DFT results

KBaYWO6 [P42/mmc, No. 131] was studied in HSE06 hybrid DFT, where its calculated band-gap energy equals 3.92 eV.
Within HSE06 hybrid DFT, Ba2HgTe3 [Pnma, No. 62] is found to have a calculated band-gap energy of 1.53 eV.
Within r2SCAN meta-GGA, the (211) Mg2PtH surface [I4/mcm, No. 140] is found to have a surface energy σ of 1.12 J/m².
CuB3P2S2 [P-4m2, No. 115] was studied in HSE06 hybrid DFT, where its V/N equals 12.9 Å³ per atom.
Within r2SCAN meta-GGA, SiPo2 [P21/c] is found to have a calculated minimum direct energy gap of 0.55 eV.
Within r2SCAN meta-GGA, Li2Ca3N6 [P63/mcm] is found to have a B0 of 75 GPa.
Within DFT (PBEsol), LiTa4C4 [I4/m, No. 87] is found to have a crystallographic density Dx of 11.90 g cm⁻³, an energy above the convex hull of competing phases of 66 meV atom⁻¹ and a N(EF) of 0.31 per eV per atom.
Mg3CoO4 [R-3m, No. 166] was studied in r2SCAN+U, where its V/N equals 9.4 Å³ per atom.
Within strained cells' levels (r2SCAN, without spin-orbit coupling), Cu2SiTe3 [Cmc21, No. 36] (temperature: 900, bands: hse06, carriers: holes, doping: 19) is found to have a DP constant for holes of 2.1 eV.
Within r2SCANh, CsV4S8 [C2, No. 5] is found to have a r²SCANh bandgap Eg of 0.94 eV and a difference between the direct and fundamental band gaps (r2SCANh) of 0.00 eV.
Within r2SCAN meta-GGA, the (110) surface of Be2Si5N8 [P-42m] is found to have a surface energy σ of 3.07 J/m².
Within harmonic phonons in HSE06 (as a correction to r2SCAN's), monazite-type anhydrous calcium sulfate is found to have a lowest ω_opt(Γ) from HSE06 (< 0 if imaginary) of 58 cm^-1, a highest zone-centre mode wavenumber from HSE06 neglecting LO/TO splitting of 1206 cm^-1, a lowest phonon frequency at cell-doubling wavevectors (HSE06, negative if imaginary) of -24 cm^-1, a wavenumber of the largest imaginary mode at the HSE06 level (written as negative, 0 if absent) of -24 cm^-1 and a highest HSE06 phonon frequency of 1268 cm^-1. When CaSO4 (Cmcm) is measured, the highest zone-centre phonon is 1160 cm⁻¹ (Raman).
Within full matrix elements in PBEsol, on HSE06's bands, 2H-SiC [P63mc] is found to have a μp (full-matrix-element calculation) of 140 cm²/Vs.
Zn2Pt3O8 [C2/m, No. 12] was studied in r2SCAN meta-GGA, where its formation energy from the elements equals -0.91 eV/atom.
Within HSE06 hybrid DFT, MgGa2N2 [P3m1] is found to have a HSE06 hole complexity factor of 22.6, a smallest principal hole effective mass (HSE06) of 0.31 mₑ, a HSE06-calculated hole mass mh along the highest-mass direction of 5.19 mₑ, a minimum same-k energy spacing between the topmost valence band and the next near the valence band maximum in HSE06 of 0.30 eV, an assured hole Fermi surface complexity factor (HSE06) of 22.6 and an assured m*_DOS,h (HSE06) of 6.64 mₑ.
CuBe2AlS4 [I-4, No. 82] was studied in r2SCAN meta-GGA, where its formation energy from the elements equals -1.08 eV/atom.
ordered Cu2Cd0.5Zn0.5O4 [P2/c, No. 13] was studied in HSE06 hybrid DFT, where its calculated minimum direct energy gap equals 1.81 eV.
(PH4)Cl·3HF [P1, No. 1] was studied in HSE06 hybrid DFT, where its calculated minimum direct energy gap equals 7.35 eV.
Within HSE06 hybrid DFT, PdSe (palladium monoselenide) [P42/m, No. 84] is found to have a calculated band-gap energy of 0.33 eV. In the lab, it shows a band gap of 0.2 eV (thermal gap).
Within r2SCAN meta-GGA, Au2InSb [P-6m2] is found to have a minimum over directions of the r2SCAN phonon-limited resistivity ρ at 300 K of 14.41 micro-ohm cm, a r2SCAN electrical resistivity anisotropy ratio (max/min) of 1.49, a phonon-limited resistivity at 77 K from the Ziman formula (r2SCAN) of 3.66 micro-ohm cm, a r2SCAN phonon-limited TCR at 300 K of 0.340 % per K, a r2SCAN Drude scattering time τ at 300 K of 7.6 fs and a Drude plasma frequency calculated with r2SCAN of 6.32 eV.
Within r2SCAN+U, MgWOF5 [P4, No. 75] is found to have a V/N of 14.3 Å³ per atom.
Within r2SCAN meta-GGA, Cr5Si3 [I4/mcm] is found to have a net magnetic moment μ of 0.00 μB/atom.
Ag2ZnSiTe4 [I-42m, No. 121] (temperature: 600, bands: hse06, carriers: holes, doping: 19) was studied in strained cells' stresses (r2SCAN), where its P-wave modulus M as provided to AMSET equals 69 GPa.
Within r2SCAN meta-GGA, the (102) CdGaAlSiAs4 surface [I-4, No. 82] is found to have a surface energy σ of 0.66 J/m².